Simulation summary

ordered Mg0.5Zn0.5O (space group P-6m2) / AM05 / calculated smallest direct gap: 1.964 eV [experimental value: Mg0.5Zn0.5O (alloy, P63mc): band gap = 4.5 eV (film)]
YCoSi (space group P4/nmm) / DFT (PBEsol) / density of states within about 0.2 eV of the Fermi level: 0.953 states/eV per atom / spin polarisation near the Fermi level: 8.44 % / shear modulus (Hill average): 54.29 GPa / Young's modulus (Hill average): 138.2 GPa / elastic constant C11: 190.2 GPa / elastic constant C12: 52.22 GPa